Simulation summary

Q: What does PBE+D3(BJ) give for BInPSb [Pmm2]?
A: The density of states within about 0.2 eV of the Fermi energy is 0.447 states/eV per atom and the average Fermi velocity is 6.682 10⁵ m/s.

Q: What does PBEsol give for Mg3Sn2O5 [I4/mmm]?
A: The harmonic average of the effective mass of holes over crystal directions is 0.860 mₑ.

Task: estimate the PBEsol result for ordered MgS0.5Se0.5 [Cm].
Answer: ΔE_f -1.31 eV atom⁻¹

Q: What does SevenNet-l3i5 (machine-learned potential) give for F7Rb3Ti [P4/mbm] (+1% biaxial strain in the (001) plane)?
A: The average volume per atom is 19.1 Å^3/atom.
Experiment gives unstrained F7Rb3Ti (P4/mbm) a volume of 18.28 Å³/atom (diffraction).